Calculated properties

r2SCAN predicts that chalcopyrite-type ZnGeP₂ has an average volume per atom of 19.9 Å³ per atom. In experiments on ZnGeP2 (I-42d), the volume is 20.05 Å³/atom (diffraction).
r2SCAN+rVV10 gives Fe(C₄H₈O₂)Cl₂·2H₂O (#14) an average volume per atom of 9.5 Å³ per atom. In the lab, it shows a volume of 10.00 Å³/atom (100 K, diffraction).
r2SCAN+rVV10 predicts that K₃Fe₂Se₄ (#62) has an average volume per atom of 27.4 Å³ per atom. In the lab, it shows a volume of 28.14 Å³/atom (diffraction).
rev-vdW-DF2 gives Nb₂Te (#129) an average volume per atom of 21.5 Å³ per atom.
r2SCAN+rVV10 predicts that Pb₄Ti₂Sb₂O₁₃ (#44) has an average volume per atom of 13.4 Å³ per atom.
r2SCAN gives Ce₃As₂N₂ (#166) an average volume per atom of 20.9 Å³ per atom.
r2SCAN gives LiCuTe (#129) an average volume per atom of 20.5 Å³ per atom.
r2SCAN predicts that CaW₂O₇ (#36) has an average volume per atom of 13.2 Å³ per atom.